DFT results

compound  symmetry  system  functional  remark  volume [Å³ per atom]  expt.
cubic SnTiCa₂O₆  #225  -  rigid-ion Morse (force field)  -  12.1  -
monoclinic ZrSi₂N₄  #11  -  PET-OMat-S (machine-learned potential)  -  12.6  -
monoclinic ordered Ge₀.₅Si₂.₅N₄  #6  -  DFT-LDA  -  10.6  -
SiSe2  P6222  -  r2SCAN meta-GGA  -  31.7  SiSe2 (Ibam): volume = 28.25 Å³/atom (diffraction)
monoclinic V₂CuMnO₇  #5  -  SevenNet-l3i5 (machine-learned potential)  -  13.2  -
RuO2  P42/mnm  -  AM05  -  10.3  volume = 10.46 Å³/atom (diffraction)
GaAl3AsSb3  Cm  -  DFT (PBEsol)  -  27.5  -
cubic TiCs₂Cl₆  #225  at a pressure of 3 GPa  DFT (PBEsol)  -  25.2  TiCs2Cl6 (Fm-3m) at ambient pressure: volume = 29.64 Å³/atom (diffraction)
orthorhombic Cu₂CoTi  #47  -0.75% uniaxial strain parallel to [100]  DFT (PBE)  -  12.5  -
InHf₂C MAX phase  -  -  PET-MAD-S 1.6 (machine-learned potential)  -  17.5  -
B1 CdSe  -  +3.6% uniaxial strain parallel to [111]  DFT (PBE)  -  24.0  unstrained CdSe (P63mc): volume = 28.05 Å³/atom (diffraction)
rhombohedral Mg₂GeSiO₆  #146  -  DFT (PBEsol)  -  9.3  -
rhombohedral ordered InP₀.₅As₀.₅  #160  -  PET-MAD-S 1.6 (machine-learned potential)  -  27.0  -
monoclinic Hf₅Sr  #10  +0.75% uniaxial strain parallel to [010]  DFT (PBEsol)  -  24.1  -
trigonal ordered Sn₀.₃₇₅Si₀.₁₂₅Ge₀.₅  #156  +2% uniaxial strain parallel to [0001]  PET-MAD-S 1.6 (machine-learned potential)  -  27.3  -
rhombohedral Nb₂CN  #166  biaxial ε∥ = -0.5%, (101̄0) plane  DFT (PBEsol)  -  10.7  -
trigonal ordered Si₀.₅Ge₀.₅  #164  -  DFT (PBE)  -  21.9  -
orthorhombic Mg₂Ca₂OF₆  #59  biaxial ε∥ = +1%, (001) plane  MACE-MPA-0 (machine-learned potential)  -  13.2  -
rocksalt LaAs  -  -  PET-OMat-S (machine-learned potential)  -  29.7  volume = 29.09 Å³/atom (diffraction)
Ga2ZnSnO6  P-6m2  -  DFT (PBEsol)  -  11.5  -
elpasolite LaLiCs₂Cl₆  -  at a pressure of 4 GPa  DFT (PBE)  -  27.5  -
RuCo2Ni2Si10  R3m  at 4.5 GPa  GFN1-xTB (tight binding)  -  14.2  -
monoclinic AlScO₃  #12  biaxial ε∥ = -0.8%, (001) plane  DFT (PBEsol)  -  11.1  unstrained AlScO3 (Pnma): volume = 9.30 Å³/atom (293 K, diffraction)
tetragonal InCu₂ScS₄  #82  biaxial ε∥ = +1.5%, (100) plane  MACE-MPA-0 (machine-learned potential)  -  21.8  -
monoclinic BiPb  #12  biaxial ε∥ = +0.8%, (001) plane  PET-OMAD-S (machine-learned potential)  doubtful: it relaxed to a cell whose proportions differ from the given one's by over 8%  33.2  -
cubic PtFe  #221  -  EAM (force field)  not the ground state  12.3  PtFe (P4/mmm): volume = 13.80 Å³/atom (diffraction)
tetragonal CuNaSe  #129  +2.4% uniaxial strain parallel to [110]  r2SCAN meta-GGA  -  18.9  unstrained CuNaSe (P4/nmm): volume = 19.11 Å³/atom (diffraction)
monoclinic CoMo₂S₄  #12  biaxial ε∥ = -1%, (010) plane  PET-OMat-S (machine-learned potential)  -  15.1  unstrained CoMo2S4 (C2/m): volume = 15.82 Å³/atom (diffraction)
TaNbN2  C2/m  -  DFT-LDA  -  10.4  -
cubic BiBaO₃  #225  -  SevenNet-l3i5 (machine-learned potential)  -  17.4  volume = 16.90 Å³/atom (diffraction)
trigonal Ag₃CsO₂  #164  -  PET-MAD-S 1.6 (machine-learned potential)  -  24.6  -
orthorhombic tridymite (SiO2)  C2221  +1% uniaxial strain along [100]  MACE-MPA-0 (machine-learned potential)  -  16.0  unstrained SiO2 (C2221): volume = 15.08 Å³/atom (diffraction)